First-principles data

Task: estimate the DFT-LDA result for V2Al [Cmcm].
Answer: atomic volume 13 Å3/atom

Task: estimate the EAM (force field) result for Co4Ni [Immm] (+1.6% biaxial strain in the (100) plane).
Answer: atomic volume 12 Å3/atom

In experiments on C9H11NO3 (P1), the volume is 9.32 Å³/atom (173 K, diffraction).
Q: What does optPBE-vdW give for C9H11NO3 [P1]?
A: The atomic volume is 9 Å3/atom.

Measurements on unstrained NaBeAs (P63/mmc) find a volume of 18.85 Å³/atom (diffraction).
Task: estimate the PET-OMAD-S (machine-learned potential) result for NaBeAs [P63/mmc] (-2% biaxial strain in the (10-10) plane).
Answer: atomic volume 18 Å3/atom

Q: What does GGA-PBEsol give for GeC [P-4m2] (remark: doubtful: it relaxed to a cell whose proportions differ from the given one's by over 8%)?
A: The atomic volume is 12 Å3/atom.

Q: What does PET-OMat-S (machine-learned potential) give for Ta2Au [I4/mmm]?
A: The atomic volume is 18 Å3/atom.

Task: estimate the r2SCAN+rVV10 result for RhRu6 [R-3m].
Answer: atomic volume 13 Å3/atom

Task: estimate the DFT-LDA result for Fe2PtPdNi4 [P4/mmm].
Answer: atomic volume 12 Å3/atom